crystal  symmetry  system  observed  functional  remark  result
CuIn4  I4/mmm  +3% uniaxial strain along [100]  -  PET-OMAD-S (machine-learned potential)  -  energy relative to the unstrained cell 1.695 meV/atom; uniaxial stress, positive in tension 0.756 GPa
CaF4Pb  R-3m  -  -  DFT (r2SCAN)  -  hole mass (harmonic mean over directions) 4.308 m_e
MgO2Zn  P3m1  -2% uniaxial strain along [0001]  -  DFT-PBEsol  -  energy relative to the unstrained cell 1.564 meV/atom; uniaxial stress, positive in tension -1.866 GPa
Co2MnPb2Ru  P-3m1  +1.5% uniaxial strain along [1-100], other dimensions held  -  revPBE  -  density of states within about 0.2 eV of the Fermi level 0.576 states/eV per atom; spin polarisation near the Fermi level 14.32 %; largest spin moment on one atom 3.413 μB
ε-iron monosilicide  P213  +1% biaxial strain in the (111) plane  -  DFT (r2SCAN)  -  volume 10.8 Å³/atom
In3AlO6  R3  -2% biaxial strain in the (10-10) plane  -  DFT (LDA)  doubtful  hole mass (harmonic mean over directions) 1.892 m_e; energy relative to the unstrained cell 8.891 meV/atom
HfN4Ti3  Pm-3m  -  -  DFT-PBE  doubtful: it includes the strain energy of another functional's geometry  energy of formation -1.65 eV/atom
SSe4Sn5  R-3m  -0.5% biaxial strain in the (0001) plane  -  DFT (LDA)  -  volume 25.0 Å³/atom
S4Se4Sn3Zr  P3m1  +2.4% biaxial strain in the (0001) plane  -  DFT (LDA)  -  calculated band gap 0.24 eV
CrHO2  Pm  -1.2% uniaxial strain along [001]  -  DFT-PBEsol  -  net moment 0.00 μB/atom
InGaAl2O6  Cm  -3% uniaxial strain along [100]  -  HSE06@PBE  -  calculated band gap 3.92 eV
ZnO (zinc(II) oxide)  F-43m  -  ZnO (P63mc): volume 11.90 Å³/atom (293 K, diffraction)  revPBE  -  volume 12.7 Å³/atom
NbRu3Ta2  P4/mmm  -  -  DFT-PBEsol  -  resistivity times mean free path, ρλ (along c) 11.26 10⁻¹⁶ Ω m²
Be (beryllium)  P63/mmc  -  volume 8.11 Å³/atom (diffraction)  PET-OMAD-S (machine-learned potential)  -  volume 7.8 Å³/atom
Au2O2Se  I4/mmm  -  -  DFT (LDA)  -  energy of formation 0.32 eV/atom
MoO6W  P4/nmm  +0.5% biaxial strain in the (001) plane  -  DFT (r2SCAN)  -  energy relative to the unstrained cell 0.902 meV/atom; mean in-plane stress, positive in tension 2.208 GPa
B1 lithium chloride  -  -  volume 17.00 Å³/atom (diffraction)  SevenNet-l3i5 (machine-learned potential)  -  volume 17.2 Å³/atom
Hf2O8TiZr  P-42m  -0.75% uniaxial strain along [100]  -  DFT-PBEsol  -  volume 10.6 Å³/atom
N2NbTa  C2/m  -1.6% uniaxial strain along [100]  -  DFT-PBE  -  volume 10.8 Å³/atom
CaGd4Pd2Zn  I4/mcm  -  -  PBE+U  -  largest spin moment on one atom 7.080 μB
PbSnO2  -  sheet, +1.6% biaxial strain in its plane  -  PBE0@PBE  -  electron affinity 1.72 eV
Sn2Ge5Si  Pm  +1.5% uniaxial strain along [100]  -  GFN1-xTB (tight binding)  -  energy relative to the unstrained cell 1.089 meV/atom; uniaxial stress, positive in tension 0.967 GPa
CuNiRu  I4mm  -  -  WC  -  density of states within about 0.2 eV of the Fermi level 1.224 states/eV per atom; mean Fermi velocity 2.844 10⁵ m/s
AlIn3Sb4  Cm  +2% biaxial strain in the (010) plane  -  PET-OMat-S+D3(BJ) (machine-learned potential)  -  energy relative to the unstrained cell 6.634 meV/atom; mean in-plane stress, positive in tension 1.549 GPa